| Compound | Space group | Case | Method | Result | experiment |
|---|---|---|---|---|---|
| Pb3Ti2SnO9 | P4/mmm | at 12 GPa | HSEsol | calculated Eg 2.84 eV | - |
| CuCdZnO3 | Imm2 | - | DFT-PBE | cell volume per atom 13.2 Å³ per atom | - |
| TaLiO3 | P4/mbm | - | DFT-r2SCAN | harmonic mean of the directional hole effective masses 1.728 m0 | - |
| BaC2 | P6/mmm | - | PBE+D3 | electronic density of states near the Fermi level (within about 0.2 eV) 0.244 states/eV per atom; ⟨vF⟩ 8.461 10⁵ m/s | - |
| B2 HfPt | Pm-3m | - | DFT (LDA) | electronic density of states near the Fermi level (within about 0.2 eV) 0.786 states/eV per atom | - |
| L12 Pt3Ag | - | - | DFT-PBEsol | cell volume per atom 15.3 Å³ per atom | volume = 14.83 Å³/atom (diffraction) |
| AlCr2As | P2_1 | +3% biaxial strain in the (100) plane, other dimensions held | rSCAN | electronic density of states near the Fermi level (within about 0.2 eV) 0.581 states/eV per atom; spin polarization P close to the Fermi level -43.09 %; maximum site-projected spin moment 2.190 μ_B | - |
| Hf2ZrTiO8 | Pmm2 | at 4.5 GPa | DFT-PBEsol | cell volume per atom 10.4 Å³ per atom | - |
| WNbS4 | P-3m1 | -1.5% biaxial strain in the (0001) plane | PBE+D3(BJ) | out-of-plane strain normal to (0001) 0.420 % | - |
| Co5Fe3 | Amm2 | - | MEAM (force field) | cell volume per atom 11.4 Å³ per atom | - |
| C15 Zn2Mg | Fd-3m | - | MACE-MPA-0 (machine-learned potential) | enthalpy of formation -0.12 eV atom⁻¹ | Zn2Mg (Zn2Mg type (C14), P63/mmc): formation enthalpy = -32.7 kJ/mol (298 K) |
| In2GaP3 | Imm2 | +6.75% shear strain between [010] and [001] | PBE0@PBE | calculated minimum direct band gap 1.956 eV | - |
| AlGa2As3 | Imm2 | +1% biaxial strain in the (001) plane | PBEsol+D3(BJ) | harmonic mean of the directional hole effective masses 0.135 m0; energy relative to the unstrained structure 1.526 meV/atom; ⟨σ∥⟩ (tension positive) 1.095 GPa | - |
| Al5GaPSb4As | Pm | +0.75% biaxial strain in the (100) plane | DFT-PBE | calculated minimum direct band gap 0.419 eV | - |
| breithauptite (NiSb) | P6_3/mmc | -1% uniaxial strain along [0001] | DFT-r2SCAN | electronic density of states near the Fermi level (within about 0.2 eV) 0.465 states/eV per atom; ⟨vF⟩ 6.457 10⁵ m/s; energy relative to the unstrained structure 0.977 meV/atom; uniaxial stress (+ tensile, − compressive) -1.496 GPa | - |
| PdMnSbBi | P3m1 | -1.5% biaxial strain in the (0001) plane | DFT-PBEsol | cell volume per atom 20.7 Å³ per atom | - |